Calculated properties

* calcite-type iron borate in R-3c, no. 167: PBE+D3 (remark: D3 may have made this false) calculated Eg^dir 0.82 eV
* shandite-type Co3Sn2S2: vdW-DF-cx net magnetization 0.14 μ_B/atom [expt.: saturation moment per atom 0.13 μB (shandite)]
* barium tetratitanate (BaTi4O9) in Pmmn, no. 59: DFT (PBEsol) (remark: of the electrons alone, at long wavelengths) optical index n 2.40, n_max − n_min 0.0783 [expt.: refractive index 2.44 (orthorhombic, at 589 nm, greatest principal value)]
* Nb2AlC MAX phase in P6_3/mmc, no. 194: optB88-vdW P-wave velocity 7.15 km s⁻¹, transverse sound velocity 4.21 km s⁻¹, θD 565 K [expt.: longitudinal speed of sound 7165 m/s (211 MAX phase), transverse speed of sound 4.306 km/s (polycrystal, ultrasonic speeds of sound), Debye temperature 577 K (211 MAX phase, from elastic constants)]
* anglesite (lead(II) sulfate): r2SCAN0 high-frequency dielectric constant 3.26
* NaInSe2 in R-3m, no. 166, with r2SCAN cell and atomic positions: G0W0 from r2SCAN calculated band gap Eg 2.28 eV
* hexagonal sodium antimonide in P6_3/mmc, no. 194: rev-vdW-DF2 calculated Eg^dir 0.42 eV [expt.: band gap 1.1 eV (hexagonal, n-type photocathode)]
* BaMnF4 in Cmc21: DFT-LDA rigidity modulus μ of the isotropic aggregate 22.4 GPa, E (polycrystalline average) 60.1 GPa, isotropic Poisson's ratio 0.340, c11 159 GPa, c12 49.0 GPa, c13 69.2 GPa
* α-zirconium in P6_3/mmc, no. 194: OFR2 rigidity modulus μ of the isotropic aggregate 40.8 GPa, E (polycrystalline average) 107 GPa, isotropic Poisson's ratio 0.314, c11 151 GPa, c12 66.4 GPa, c13 64.9 GPa [expt.: shear modulus 36.3 GPa (sound velocities), Young's modulus 98 GPa (hcp), Poisson's ratio 0.34 (298 K), C11 144 GPa (experimental value quoted from Landolt-Börnstein), C12 72.8 GPa (single crystal, ultrasonic), C13 64.8 GPa (α, single crystal, 73 K)]
* CoSn-type RhPb: DFT (PBEsol) V/N 20.6 Å3/atom [expt.: volume 20.61 Å³/atom (diffraction)]
* CsSbS2 in P2_1/c, no. 14: HSE06, corrected for spin-orbit coupling calculated Eg^dir 2.75 eV
* triclinic thallium antimony sulfide: B3LYP (remark: it relaxed far from the starting structure) high-frequency dielectric constant 5.77 [expt.: electronic permittivity 10.732 (300 K, refractive index dispersion)]
* wurtzite aluminum nitride in P6_3mc, no. 186: HSE06 hybrid DFT formation energy per atom -1.51 eV/atom [expt.: formation enthalpy -318 kJ/mol (298.15 K)]
* L12 LuPt3: DFT (PBE) formation energy per atom -1.02 eV/atom
* Pd3P2S8 in P-3m1, on the r2SCAN+rVV10 structure: an optimally tuned hybrid with spin-orbit coupling calculated Eg^dir 3.38 eV
* EuSe2 in I4/mcm: r2SCAN meta-GGA atomization energy per atom 3.97 eV/atom